YCo9Si4 (I4/mcm) | r2SCAN meta-GGA | maximum magnetic moment on an individual atom: 1.65 Bohr magnetons | spontaneous magnetization: 0.69 T | magnitude of the spin polarisation of the Fermi-level density of states: 58 % | magnetic energy difference ΔE = E$_{other}$ − E$_{FM}$ (lowest-energy other order): 21 meV per magnetic atom [expt.: saturation moment per atom 0.1143 μB (polycrystal, 2 K, magnetisation)]
V$_3$Fe$_4$Ga (R$\bar{3}$m) | r2SCAN meta-GGA | maximum magnetic moment on an individual atom: 2.54 Bohr magnetons | spontaneous magnetization: 0.57 T | magnitude of the spin polarisation of the Fermi-level density of states: 6 %
Pd$_{16}$N (Im$\bar{3}$m) | r2SCAN meta-GGA (remark: the magnetic order is undecided) | maximum magnetic moment on an individual atom: 0.26 Bohr magnetons | spontaneous magnetization: 0.13 T | magnitude of the spin polarisation of the Fermi-level density of states: 44 % | magnetic energy difference ΔE = E$_{other}$ − E$_{FM}$ (lowest-energy other order): 2.7 meV per magnetic atom
LiSr$_2$Ge$_2$ (P4/mbm) | r2SCAN meta-GGA (remark: the magnetic order is undecided) | maximum magnetic moment on an individual atom: 0.05 Bohr magnetons | spontaneous magnetization: 0.02 T | magnitude of the spin polarisation of the Fermi-level density of states: 33 %
FePd6Au (Fm-3m) | r2SCAN meta-GGA | maximum magnetic moment on an individual atom: 3.62 Bohr magnetons | spontaneous magnetization: 0.52 T | magnitude of the spin polarisation of the Fermi-level density of states: 63 % | magnetic energy difference ΔE = E$_{other}$ − E$_{FM}$ (lowest-energy other order): 61 meV per magnetic atom
Hf$_4$NiSi (P4/mcc) | r2SCAN meta-GGA (remark: the magnetic order is undecided) | maximum magnetic moment on an individual atom: 0.05 Bohr magnetons | spontaneous magnetization: 0.05 T | magnitude of the spin polarisation of the Fermi-level density of states: 9 %
RuZn$_4$ (I4/m) | r2SCAN meta-GGA (remark: the magnetic order is undecided) | maximum magnetic moment on an individual atom: 0.16 Bohr magnetons | spontaneous magnetization: 0.02 T | magnitude of the spin polarisation of the Fermi-level density of states: 44 % | magnetic energy difference ΔE = E$_{other}$ − E$_{FM}$ (lowest-energy other order): 4 meV per magnetic atom
CaCu2V2O8 (P21/c) | r2SCANh | maximum magnetic moment on an individual atom: 0.72 Bohr magnetons | spontaneous magnetization: 0.00 T | magnetic energy difference ΔE = E$_{other}$ − E$_{FM}$ (lowest-energy other order): -1 meV per magnetic atom
MoCo$_2$ (Cmcm) | r2SCAN meta-GGA | maximum magnetic moment on an individual atom: 1.43 Bohr magnetons | spontaneous magnetization: 0.00 T | magnitude of the spin polarisation of the Fermi-level density of states: 0.00 % | magnetic energy difference ΔE = E$_{other}$ − E$_{FM}$ (lowest-energy other order): -29 meV per magnetic atom
Sr$_{16}$Cu$_7$TiO$_{28}$ (P1) | r2SCAN+U (remark: the magnetic order is undecided) | maximum magnetic moment on an individual atom: 0.62 Bohr magnetons | spontaneous magnetization: 0.02 T | magnetic energy difference ΔE = E$_{other}$ − E$_{FM}$ (lowest-energy other order): 0.0 meV per magnetic atom
V$_2$SiO$_4$ (Pnma) | r2SCAN+U (remark: the magnetic order is undecided) | maximum magnetic moment on an individual atom: 2.27 Bohr magnetons | spontaneous magnetization: 0.00 T | magnetic energy difference ΔE = E$_{other}$ − E$_{FM}$ (lowest-energy other order): -67 meV per magnetic atom
HfFeAl (Amm2) | r2SCAN meta-GGA (remark: the magnetic order is undecided) | maximum magnetic moment on an individual atom: 2.41 Bohr magnetons | spontaneous magnetization: 0.00 T | magnitude of the spin polarisation of the Fermi-level density of states: 0.00 % | magnetic energy difference ΔE = E$_{other}$ − E$_{FM}$ (lowest-energy other order): -8 meV per magnetic atom
MnGe2O6 (P42/mnm) | HSE06 hybrid DFT (remark: the magnetic order is undecided) | maximum magnetic moment on an individual atom: 2.59 Bohr magnetons | spontaneous magnetization: 0.00 T | magnetic energy difference ΔE = E$_{other}$ − E$_{FM}$ (lowest-energy other order): 0.0 meV per magnetic atom
GdNiBi (F$\bar{4}$3m) | GGA-PBEsol | maximum magnetic moment on an individual atom: 6.93 Bohr magnetons | spontaneous magnetization: 0.00 T | magnetic energy difference ΔE = E$_{other}$ − E$_{FM}$ (lowest-energy other order): -5 meV per magnetic atom
MnPd5S (P4/mmm) | r2SCAN+rVV10 | maximum magnetic moment on an individual atom: 4.29 Bohr magnetons | spontaneous magnetization: 0.00 T | magnitude of the spin polarisation of the Fermi-level density of states: 0.00 % | magnetic energy difference ΔE = E$_{other}$ − E$_{FM}$ (lowest-energy other order): -8 meV per magnetic atom
Ga$_8$TiGe$_3$Br$_{32}$ (C2/m) | rev-vdW-DF2 (remark: the magnetic order is undecided) | maximum magnetic moment on an individual atom: 1.35 Bohr magnetons | spontaneous magnetization: 0.02 T
gupeiite (triiron silicide) | OFR2 | maximum magnetic moment on an individual atom: 2.53 Bohr magnetons | spontaneous magnetization: 1.36 T | magnitude of the spin polarisation of the Fermi-level density of states: 11 % | magnetic energy difference ΔE = E$_{other}$ − E$_{FM}$ (lowest-energy other order): 43 meV per magnetic atom [expt.: ordered moment 1.2 μB (for Fe), saturation magnetisation 1.24 T]
KBaIr (P4/nmm) | r2SCAN meta-GGA (remark: the magnetic order is undecided) | maximum magnetic moment on an individual atom: 0.50 Bohr magnetons | spontaneous magnetization: 0.05 T | magnitude of the spin polarisation of the Fermi-level density of states: 73 % | magnetic energy difference ΔE = E$_{other}$ − E$_{FM}$ (lowest-energy other order): 0.0 meV per magnetic atom
NaCrSe2 (R-3m) | r2SCAN+rVV10 (remark: the magnetic order is undecided) | maximum magnetic moment on an individual atom: 2.96 Bohr magnetons | spontaneous magnetization: 0.43 T | magnetic energy difference ΔE = E$_{other}$ − E$_{FM}$ (lowest-energy other order): 0.0 meV per magnetic atom [expt.: ordered moment 2.3 μB (for Cr, neutron diffraction), saturation moment per atom 0.75 μB (single crystal, in a saturating field, 2 K, SQUID magnetometry)]
UGe2 (Cmmm) | r2SCAN meta-GGA | maximum magnetic moment on an individual atom: 2.19 Bohr magnetons | spontaneous magnetization: 0.00 T | magnitude of the spin polarisation of the Fermi-level density of states: 0.00 % | magnetic energy difference ΔE = E$_{other}$ − E$_{FM}$ (lowest-energy other order): -88 meV per magnetic atom [expt.: ordered moment 1.4 μB (orthorhombic, for U, quoted from earlier experiment), saturation magnetisation 0.24 T]
Na2MnSnO4 (P2/m) | r2SCAN+U | maximum magnetic moment on an individual atom: 4.26 Bohr magnetons | spontaneous magnetization: 0.00 T | magnetic energy difference ΔE = E$_{other}$ − E$_{FM}$ (lowest-energy other order): -5 meV per magnetic atom
TiHg (P4/mmm) | revTPSS (remark: the magnetic order is undecided) | maximum magnetic moment on an individual atom: 0.79 Bohr magnetons | spontaneous magnetization: 0.00 T | magnitude of the spin polarisation of the Fermi-level density of states: 0.00 % | magnetic energy difference ΔE = E$_{other}$ − E$_{FM}$ (lowest-energy other order): -1 meV per magnetic atom
Y2Sc6O (I4/mmm) | r2SCAN meta-GGA (remark: the magnetic order is undecided) | maximum magnetic moment on an individual atom: 0.28 Bohr magnetons | spontaneous magnetization: 0.00 T | magnitude of the spin polarisation of the Fermi-level density of states: 0.00 %
calcium ruthenium trioxide (CaRuO$_3$) (Pnma) | r2SCAN meta-GGA | maximum magnetic moment on an individual atom: 1.13 Bohr magnetons | spontaneous magnetization: 0.41 T | magnitude of the spin polarisation of the Fermi-level density of states: 100 % | magnetic energy difference ΔE = E$_{other}$ − E$_{FM}$ (lowest-energy other order): 35 meV per magnetic atom
Cs$_3$P$_2$ (C2/c) | r2SCAN+rVV10 | maximum magnetic moment on an individual atom: 0.15 Bohr magnetons | spontaneous magnetization: 0.06 T | magnitude of the spin polarisation of the Fermi-level density of states: 100 %
NaUF$_6$ (Fm$\bar{3}$m) | r2SCAN+rVV10 (remark: the magnetic order is undecided) | maximum magnetic moment on an individual atom: 0.87 Bohr magnetons | spontaneous magnetization: 0.07 T | magnetic energy difference ΔE = E$_{other}$ − E$_{FM}$ (lowest-energy other order): 0.0 meV per magnetic atom
RbPd3O6 (C2/m) | r2SCAN meta-GGA | maximum magnetic moment on an individual atom: 0.53 Bohr magnetons | spontaneous magnetization: 0.00 T | magnetic energy difference ΔE = E$_{other}$ − E$_{FM}$ (lowest-energy other order): -2 meV per magnetic atom
Fe$_2$CoSn (F$\bar{4}$3m) | r2SCAN meta-GGA | maximum magnetic moment on an individual atom: 2.95 Bohr magnetons | spontaneous magnetization: 1.39 T | magnitude of the spin polarisation of the Fermi-level density of states: 63 % | magnetic energy difference ΔE = E$_{other}$ − E$_{FM}$ (lowest-energy other order): 80 meV per magnetic atom
HfTi$_6$Sn$_4$ (R$\bar{3}$m) | r2SCAN meta-GGA (remark: the magnetic order is undecided) | maximum magnetic moment on an individual atom: 0.70 Bohr magnetons | spontaneous magnetization: 0.00 T | magnitude of the spin polarisation of the Fermi-level density of states: 0.00 % | magnetic energy difference ΔE = E$_{other}$ − E$_{FM}$ (lowest-energy other order): -3 meV per magnetic atom
MnNi$_3$Ga (C2/m) | r2SCAN meta-GGA | maximum magnetic moment on an individual atom: 3.55 Bohr magnetons | spontaneous magnetization: 0.99 T | magnitude of the spin polarisation of the Fermi-level density of states: 23 % | magnetic energy difference ΔE = E$_{other}$ − E$_{FM}$ (lowest-energy other order): 22 meV per magnetic atom
Gd$_2$HgO$_4$ (C2/m) | r2SCAN meta-GGA (remark: the magnetic order is undecided) | maximum magnetic moment on an individual atom: 6.85 Bohr magnetons | spontaneous magnetization: 0.00 T | magnetic energy difference ΔE = E$_{other}$ − E$_{FM}$ (lowest-energy other order): -3 meV per magnetic atom
GdPd$_5$ (Cmmm) | r2SCAN meta-GGA (remark: the magnetic order is undecided) | maximum magnetic moment on an individual atom: 7.01 Bohr magnetons | spontaneous magnetization: 0.82 T | magnitude of the spin polarisation of the Fermi-level density of states: 9 % | magnetic energy difference ΔE = E$_{other}$ − E$_{FM}$ (lowest-energy other order): 0.0 meV per magnetic atom